First-principles data

LDA predicts that hexagonal VRuGe in P-6m2, #187 (with the lattice vectors of NbRuGe) has a theoretical band gap of 0.00 eV. GW (G₀W₀@HSE06) gives tetragonal KRbS in P42/mmc, #131 a theoretical band gap of 3.94 eV. PBEsol+D3 predicts that HgCd4STe4 in R3m (+0.8% biaxial strain in the (0001) plane) (remark: doubtful: the gap is so narrow that the bands may be crossed or inverted) has a theoretical band gap of 0.06 eV. r²SCAN+D3(BJ)-ATM predicts that monoclinic Ca4SeSF4 in C2/m, #12 has a theoretical band gap of 3.56 eV. B1WC predicts that Zn2GeO4 in I-42m has a theoretical band gap of 3.69 eV. As measured, Zn2GeO4 (R-3) has a band gap of 4.4 eV (powder, diffuse reflectance). GW (G₀W₀@PBEsol) predicts that AlNbO4 in P2/c (-1% biaxial strain in the (100) plane) has a theoretical band gap of 4.99 eV. r²SCAN gives orthorhombic LuGeBi in Cmcm, #63 a theoretical band gap of 0.00 eV. optB88-vdW+U predicts that chalcopyrite CuGaTe2 (+2% [100] uniaxial strain) has a theoretical band gap of 0.52 eV. When unstrained CuGaTe2 (chalcopyrite, I-42d) is measured, the band gap is 1.23 eV. HISS predicts that tetragonal Mg3BN3 in P4/mmm, #123 has a theoretical band gap of 2.06 eV. HSE06 gives rhombohedral Hf3S in R-3c, #167 a theoretical band gap of 0.00 eV. PBEsol gives KInC2O6 in R-3 a theoretical band gap of 3.44 eV. mTASK predicts that hexagonal La3ZnAl3Si2 in P-62m, #189 has a theoretical band gap of 0.00 eV. r²SCAN+rVV10 gives monoclinic RaS2 in C2/c, #15 (ε_biax = +0.8% in the (001) plane) a theoretical band gap of 2.11 eV. HSE06 predicts that monoclinic Cs2BaCd2Se4 in C2/m, #12 (+3.6% [100] uniaxial strain) has a theoretical band gap of 2.36 eV. QSGW gives Na3TeF in Pm-3m (at 2 GPa) a theoretical band gap of 5.19 eV. HSE06 gives MgZn4O5 in I-4m2 a theoretical band gap of 2.79 eV. When Zn0.8Mg0.2O (alloy, wurtzite, P63mc) is measured, the optical gap is 3.75 eV (film, 300 K, nominal composition, Mg fraction 0.1725 by EDX, Tauc plot of absorption).